O$_{13}$Sb$_6$ (Cm), spin-unpolarized | DFT (r2SCAN) | ρ$_{calc}$ 5.56 g/cc | cohesive energy of the solid 4.18 eV per atom
GdRuPO (P4/nmm) | DFT-PBE | ρ$_{calc}$ 7.85 g/cc | E$_{hull}$ (compound itself excluded from the hull) -52 meV/atom | cohesive energy of the solid 6.29 eV per atom | electronic DOS g(E$_F$) 0.34 per eV per atom
Ca$_2$N$_2$Zn (I4/mmm) | hybrid DFT (HSE06) | ΔE$_f$ -0.67 eV per atom; vs lab value: formation enthalpy = -379 kJ/mol, or -0.785 eV/atom (298 K, calorimetry)
Mo$_3$Sb (Pm$\bar{3}$n) | the RPA on formation and cohesion (on PBEsol's orbitals) | ACFDT-RPA formation energy 0.03 eV per atom | RPA atomization energy per atom 5.45 eV per atom